Computed values

crystal; space group; system; method; remark; result; measured
W2Nb2Ta; Cmcm; -; r2SCAN+rVV10; -; formation energy -0.05 eV per atom; -
PbAgSbS3; P21/c; -; r2SCAN; -; volume 24.7 Å³ per atom; volume 23.67 Å³/atom (diffraction)
Cu2Ni5Ta; I4/mmm; -; r2SCAN; -; magnetic moment 0.00 μB per atom; -
MoMnN2; Pbcm; -; r2SCAN; -; "density 7.39 g/cm³; energy above competing phases 11 meV/atom; cohesive energy 5.24 eV/atom"; -
Ni2LiSe2; P-3m1; -; r2SCAN; -; volume 16.2 Å³ per atom; -
LiSb3O4I2; Amm2; -; r2SCAN+rVV10; -; formation energy -1.29 eV per atom; -
Zr3ON; C2/m; -; r2SCAN; -; "shear modulus 67 GPa; Young's modulus 180 GPa"; -
LaLuO3; Pnma; -; r2SCAN+rVV10; -; "density 8.25 g/cm³; energy above competing phases -16 meV/atom; cohesive energy 7.28 eV/atom"; -
germanium diselenide; Fdd2; -; G0W0@r2SCAN; -; computed band gap by G0W0 2.92 eV; GeSe2 (amorphous): optical gap 2.2 eV (optical absorption)
Hf3C2N; P-3m1; -; r2SCAN+rVV10; -; formation energy -1.48 eV per atom; -
L12 PbPd3; -; (110) slab; r2SCAN; -; surface energy 1.28 J/m²; -
silicon monotelluride; Cmc21; -; r2SCAN; -; "electrons' distance to the next band at their edge 1.23 eV; holes' least distance to the next band, among the states near their edge 0.30 eV; hole mass in the lightest direction 0.26 mₑ; hole mass in the heaviest direction 0.95 mₑ; distance from the holes' edge to the other spin's 0.00 eV; holes' distance to the next band at their edge 1.17 eV"; -
VTe4; P4/mcc; compare: elements; PBEsol; -; "volume in PBEsol 27.13 Å³ per atom; formation energy in PBEsol -0.192 eV per atom; largest moment on an atom in PBEsol 0.00 μB"; -
Hf2TcGa2; Pbam; -; r2SCAN; -; volume 17.2 Å³ per atom; -
Rh3Cd2Sn; Cmmm; (010) surface; r2SCAN; -; surface energy 1.34 J/m²; -
sarcopside iron(II) phosphate; P21/c; -; HSE06; the magnetic order is undecided; "largest atomic moment 3.49 μB; magnetisation 0.31 T; lead of parallel spins over the best other order -9 meV per magnetic atom"; -